Computed values

MS0 predicts that Cu2InAlO4 (P2/m) has a calculated lowest direct bandgap of 1.350 eV.
GW (G0W0@r2SCAN) predicts that HfSi2GeO8 (Cmm2) has a calculated lowest direct bandgap of 5.301 eV.
DFT-HSE06 gives SrCa2P2 (P-3m1) a calculated lowest direct bandgap of 2.757 eV and a hole conductivity effective mass (directional harmonic mean) of 0.655 m_0.
DFT-HSE06 predicts that Mg2Cd2Hg2TeS5 (C2) (-3% [010] uniaxial strain) has a calculated lowest direct bandgap of 1.667 eV, a strain energy of 1.859 meV atom⁻¹ and a tension-positive uniaxial stress of -0.721 GPa.
In experiments on Se (P3121), the smallest direct gap is 1.95 eV (at an unstated temperature). PBEsol+D3(BJ) predicts that trigonal selenium (remark: doubtful: it relaxed to a cell whose proportions differ from the given one's by over 8%) has a calculated lowest direct bandgap of 0.152 eV.
HISS+SOC predicts that Ba2LaNbO6 (R-3) (+1.6% biaxial strain parallel to (0001), zero out-of-plane strain) has a calculated lowest direct bandgap of 5.339 eV.
DFT-HSE06 gives In3ScAl2Sb6 (Pmm2) a calculated lowest direct bandgap of 1.204 eV and a hole conductivity effective mass (directional harmonic mean) of 0.263 m_0.
DFT-HSE06 predicts that Sn2SSeTe2 (C2) has a calculated lowest direct bandgap of 1.147 eV.
DD-RSH-CAM predicts that ScCu2GaO4 (P-3m1) (at 12 gigapascals) has a calculated lowest direct bandgap of 4.685 eV.
vdW-DF-cx predicts that indium arsenate (InAsO4) (I4_1/amd) has a calculated lowest direct bandgap of 1.271 eV.
SCAN gives sulfur (S) (Cmme) (at 8 gigapascals) a calculated lowest direct bandgap of 0.645 eV.
GLLB-SC predicts that B4P3N (Imm2) has a calculated lowest direct bandgap of 1.210 eV.